Simulation summary

crystal; space group; system; observed; functional; calculated widest gap near the Fermi level [eV]; calculated gap between filled and empty levels [eV]
B6P; R-3m; Si on the P site (SiP), site fraction 1/4; undoped B6P (rhombohedral, R-3m): band gap = 3.4 eV (298 K, indirect); DFT (PBE); 2.457; 0.000
Ta2O5; Cmmm; under +1.5% of biaxial strain in the (001) plane; unstrained Ta2O5 (phase not stated): band gap = 4.2 eV (300 K); DFT (LDA); 1.992; 1.992
Al2CS; R3m; at a (0001) biaxial strain of -2%, indices referred to the ordered structure's axes; -; DFT (PBE); 0.774; 0.774
ordered Cd0.5Zn0.5Se; P-4m2; -; Cd0.5Zn0.5Se (alloy, F-43m): band gap = 2.1 eV (experimental value quoted from Adachi's 2009 compilation); HSE06@PBE; 1.704; 1.704
SnPtSe4; -; neutral Sn vacancy in a sheet, under -2% of biaxial strain in its plane, 36-atom cell; -; r2SCAN+rVV10; 0.221; 0.142
ordered Ga0.5Al0.5P0.5As0.5; Pmm2; neutral interstitial O atom (O_i), 32-atom supercell; -; DFT (PBEsol); 1.233; 1.233
antifluorite Rb2S; -; I on the S site (IS), x_I = 25%; -; LAK; 1.865; 0.000
defect chalcopyrite ZnGa2S4; -; Sb on the Zn site (SbZn), site fraction 1/5; -; DFT (r2SCAN); 1.213; 0.711
ordered MoSSe0.5Te0.5; P3m1; biaxially strained by -3% in the (0001) plane; -; PBE+D3(BJ); 0.536; 0.536
ordered CdS0.5Se0.5; P-4m2; -; -; optB88-vdW; 0.677; 0.677
SnPtS2Se2; Pm; neutral Pt-on-Se antisite (next to 2 Pt and 1 Sn), 24-atom cell; -; HSE06@PBE; 1.237; 1.237
4H-CdI2; P6_3mc; S on the I site (SI) (site 1 of 2), site fraction 1/16; undoped CdI2 (P63mc): band gap = 3.47 eV (an indirect gap, at an unstated temperature, from the absorption edge); PBE+D3(BJ); 1.941; 0.000